At the GGA-PBEsol level, the CoNiCu4(11-20) surface (space group No. 156) (5.0 Å film) shows a work function φ of 4.5 eV.
According to GGA-PBEsol, P substituting for B in Mn2AlB2 MAB phase (space group Cmmm) (1 in 10) has a D(E) averaged from about 0.4 eV below to about 0.4 eV above E_F of 0.633 states/eV per atom, a spin polarization around the Fermi energy of 20.66 %, a net magnetic moment of the simulation cell (spin only) of 5.262 Bohr magnetons and a largest local spin magnetic moment μ_spin of 0.645 Bohr magnetons.
In the lab, bulk HfV2Ga4 (I4/mmm) shows a band gap of 0 eV (a metal, no gap). At the HSEsol level, the HfV2Ga4(101) surface (space group No. 139) (4.0 Å film) shows a calculated bandgap energy of 0.0 eV.
According to HSE, the CsNaPo(100) surface (space group No. 129) (10.7 Å film) has an avg. NN distance r_NN of 3.349 Å, a film thickness (nucleus to nucleus) of 8.218 Å and a shortest interatomic distance of 3.075 Å.
According to r²SCAN, Mg2Cd4SSe5 (space group No. 1) has a bulk modulus of 53 GPa.
At the r²SCAN level, Hf substituting for Pt in A15 Nb3Pt (space group Pm-3n) (1 in 8) shows a lattice parameter along the a axis of 5.194 Å, an average distance from the dopant site to its 12 nearest neighbors of 2.933 Å and a change in cell volume per atom of 1.314 %.
At the HSE level, a S-on-Cl substitution (SCl) in LiH2OCl (space group No. 51) (1 in 8) shows a calculated maximum gap around the Fermi energy of 3.539 eV, a calculated gap between the highest occupied and lowest unoccupied levels of 2.140 eV, a net magnetic moment of the simulation cell (spin only) of 1 Bohr magnetons and a largest local spin magnetic moment μ_spin of 0.549 Bohr magnetons.
According to HSE06+D3(BJ), a free-standing 2D crystal of VSn3S3Se5 (space group No. 6) (1 layer) has a net spin moment of 0.1 Bohr magnetons per atom.
At the OFR2 level, P substituting for N (site 4 of 4) in Nb5WC2N4 (space group P3m1) (1 in 16) shows a D(E) averaged from about 0.4 eV below to about 0.4 eV above E_F of 0.308 states/eV per atom.
At the LDA level, a (110)-oriented film of Zr2Al3 (about 9 Å thick ({210} on the underlying cubic axes)) shows a work function φ of 3.9 eV.
According to HSE06+D3, ordered SiS0.5Se1.5 (space group No. 12) has a hole effective mass m_h* harmonically averaged over directions of 1.855 m0.
In the lab, bulk Ta (Im-3m) shows a band gap of 0 eV (a metal, no gap). According to HSE, the α-Ta(311) surface (6.4 Å film) has a calculated bandgap energy of 0.0 eV.
According to r²SCAN, the Cd4SSe2Te(100) surface (space group No. 121) (15.3 Å film) (remark: doubtful: the cell's symmetry or starting geometry may have kept it from a lower structure) has an EA of 4.2 eV.
At the MS-PBEl level, the BaPd4Ge4(101) surface (space group No. 87) (8.3 Å film) shows a D(E) averaged from about 0.2 eV below to about 0.2 eV above E_F of 0.390 states/eV per atom.
According to HISS, the ordered Hf0.5Ti0.5Ni(010) surface (space group No. 11) (5.9 Å film) (remark: doubtful: it includes the strain energy of another functional's geometry) has a surface energy per unit area of 2.4 J m⁻².
At the AM05 level, a Lu-on-Mo substitution (LuMo) in scheelite-type BaMoO4 (1 in 4) shows a net magnetic moment of the simulation cell (spin only) of 3 Bohr magnetons and a largest local spin magnetic moment μ_spin of 0.546 Bohr magnetons.
At the GGA-PBEsol level, a Ge-on-Au substitution (GeAu) (site 1 of 2) in KAuCl4 (space group No. 14) (1 in 4) shows a net magnetic moment of the simulation cell (spin only) of 1 Bohr magnetons and a largest local spin magnetic moment μ_spin of 0.392 Bohr magnetons.
According to TM, a neutral Zn vacancy in Sc2ZnAl3 (space group Pmm2) (36-atom cell) has a D(E) averaged from about 0.4 eV below to about 0.4 eV above E_F of 0.544 states/eV per atom.
According to GGA-PBEsol, Y2IrSi2 (space group No. 12) has a bulk modulus of 120 GPa.
At the GGA-PBEsol level, a Si-on-Sb substitution (SiSb) in CaPtSb (space group No. 62) (1 in 8) shows a substitution energy of 0.0 eV.
At the r²SCAN level, Ni2SnS4 (space group No. 227) shows a crystallographic density D_x of 4.760 g/cm3, an avg. NN distance r_NN of 2.368 Å, a lattice parameter along the a axis of 10.06 Å and an avg. distance from Sn to its 4 NNs of 2.488 Å.
At the GGA-PBEsol level, the (001) surface of CdGeO3 (space group C2/c) (10.5 Å film) shows a VBM depth below vacuum of 6.6 eV.
According to vdW-DF3-opt2, the (11-20) surface of Zn4SSe2Te (space group R3m) (6.0 Å film) (remark: doubtful: it includes the strain energy of another functional's geometry) has a surface energy per unit area of 0.5 J m⁻².
At the r2SCAN+SOC level, Y4PoTe3 (space group No. 221) shows an E_form of -1.4 eV/atom.